First-principles data

Task: estimate the GAM result for Na4AuBr3 (No. 65).
Answer: formation energy -1.21 eV per atom

Q: What does HLE16 give for CaBeAsH (P3m1)?
A: The calculated band gap is 1.77 eV.

Task: estimate the GFN1-xTB (tight binding) result for PtS (No. 84) (ε_biax = +1.5% in the (001) plane) (remark: without LO-TO splitting).
Answer: highest zone-center phonon frequency 366 cm⁻¹

Task: estimate the PBEsol result for PtAuNi2Si2 (No. 156) (remark: without LO-TO splitting).
Answer: highest zone-center phonon frequency 394 cm⁻¹

Q: What does PET-OMat-S (machine-learned potential) give for K2LiI2Br (Immm) (remark: without LO-TO splitting)?
A: The highest zone-center phonon frequency is 195 cm⁻¹.

Task: estimate the LDA result for Pb3CdSe4 (No. 12).
Answer: lowest optical phonon at the zone centre (negative if imaginary) 50.36 cm⁻¹

Task: estimate the LDA result for Sc2RuIr (No. 123).
Answer: density of states within about 0.2 eV of the Fermi level 0.385 states/eV per atom and mean Fermi velocity 6.752 10⁵ m/s

Q: What does HSE06 give for CaScCu2Ge2 (P-3m1)?
A: The elastic constant C33 is 90.51 GPa, the elastic constant C44 is 37.76 GPa, the Poisson's ratio (Hill average) is 0.231, the longitudinal speed of sound in a polycrystal is 5.085 km/s, the transverse speed of sound in a polycrystal is 3.009 km/s and the elastic Debye temperature is 375.2 K.

Q: What does PBEsol give for SnSiGe2 (No. 156) (ε_biax = +2% in the (0001) plane)?
A: The density of states within about 0.2 eV of the Fermi level is 0.094 states/eV per atom, the energy relative to the unstrained cell is 8.304 meV/atom and the mean in-plane stress, positive in tension is 2.743 GPa.

Q: What does PET-OMAD-S+D3(BJ) (machine-learned potential) give for BiSbTe3 (P2/m) (at 1 GPa)?
A: The volume is 30.0 Å³ per atom.

Q: What does HSE06 give for TaWMo4 (No. 65) (ε_biax = -2% in the (010) plane)?
A: The lowest optical phonon at the zone centre (negative if imaginary) is 141.9 cm⁻¹.

Q: What does optB86b-vdW give for fcc Pt (ε_biax = +2.25% in the (111) plane)?
A: The density of states within about 0.2 eV of the Fermi level is 1.796 states/eV per atom, the mean Fermi velocity is 4.145 10⁵ m/s, the Drude plasma energy (mean over directions) is 8.631 eV, the Drude plasma energy (in the basal plane) is 8.298 eV, the Drude plasma energy (along c) is 9.261 eV and the resistivity times mean free path, ρλ (mean over directions) is 3.715 10⁻¹⁶ Ω m².
As measured, unstrained Pt (Fm-3m) has a plasma energy of 6.6 eV (300 K, infrared Drude fit) and a plasma energy of 5.15 eV (Drude fit by eye to infrared optical constants). As measured, unstrained Pt (fcc, Fm-3m) has a plasma energy of 5.15 eV (optical).